DFT results

| Compound | Space group | Theory | V/N [Å^3/atom] | lab value |
|---|---|---|---|---|
| ZrO2 | Pca21 | SevenNet-l3i5 (machine-learned potential) | 11.8 | volume 11.28 Å³/atom (diffraction) |
| Ba2PCl | R-3m, rhombohedral | GGA-PBEsol | 34.2 | volume 35.15 Å³/atom (diffraction) |
| LiC | Immm | PBE+D3(BJ) | 11.1 | volume 11.99 Å³/atom (diffraction) |
| perovskite potassium nickel trifluoride | Pm-3m, cubic | PET-OMat-S+D3(BJ) (machine-learned potential) | 13.2 | - |
| CdZnTe2 | P-4m2 | RPBE | 34.8 | - |
| Cs2Rb3KBr6 | Cmmm, orthorhombic | GGA-PBE | 38.2 | - |
| Ag2ClI | P4mm, tetragonal | PBE+D3(BJ) | 25.1 | - |
| ScSbTe3 | P2/m, monoclinic | MACE-MPA-0+D3(BJ) (machine-learned potential) | 30.5 | - |
| Pt2GeSi | Pmn2_1, orthorhombic | PET-OMat-S (machine-learned potential) | 16.1 | - |
| ZrS2 | Pnma | r²SCAN | 18.1 | - |
| BeCdHgSe3 | P3m1, trigonal | r²SCAN | 24.9 | - |
| SrCaSn2O6 | Fm-3m | rigid-ion Morse (force field) | 13.2 | - |
| AuAsO4 | C2/c, monoclinic | MACE-MPA-0+D3(BJ) (machine-learned potential) | 15.8 | - |
| Cs5Sr2BiSb2 | I4mm | PET-OMat-S+D3(BJ) (machine-learned potential) | 48.6 | - |
| CsTlClI | P4mm | r²SCAN | 46.7 | - |
| SrCaTi2O6 | I-42m, tetragonal | GGA-PBEsol | 11.4 | - |
| Al3GaN4 | Pm, monoclinic | PET-MAD-S 1.6 (machine-learned potential) | 10.7 | - |
| Sb4Se3Te3 | Pmn2_1, orthorhombic | PET-MAD-S 1.6+D3(BJ) (machine-learned potential) | 30.6 | - |
| Pb8SeS3Te4 | I4/mmm, tetragonal | GGA-PBEsol | 30.1 | - |
| NbMo | Cmmm | PET-OMAD-S (machine-learned potential) | 16.3 | - |
| Ti2WGe6 | C222, orthorhombic | GGA-PBEsol | 15.2 | - |
| AlInGa4As6 | Cm, monoclinic | PET-OMAD-S (machine-learned potential) | 23.6 | - |
| VReSi4 | C2/m, monoclinic | PET-OMat-S (machine-learned potential) | 12.9 | - |
| Na2TaNbO6 | R-3 | GGA-PBE | 12.2 | - |
| In2GaN3 | Cmc2_1, orthorhombic | GGA-PBE | 14.5 | - |
| VMoN2 | P-3m1, trigonal | r²SCAN | 9.3 | - |
| Janus SnSSe | - | MACE-MPA-0+D3(BJ) (machine-learned potential) | 24.0 | - |
| Ca6As2Cl3Br3 | P-4m2, tetragonal | GGA-PBEsol | 27.5 | - |
| Sr3Ca5In2Bi2 | Fmm2 | PET-OMat-S (machine-learned potential) | 36.9 | - |
| TlAlBr4 | P-1, triclinic | rev-vdW-DF2 | 29.7 | - |
| Ga2S3 | Imm2 | LDA | 20.6 | Ga2S3 (Cc): volume 21.34 Å³/atom (294 K, diffraction) |
| WMo | Cmmm, orthorhombic | rev-vdW-DF2 | 15.8 | - |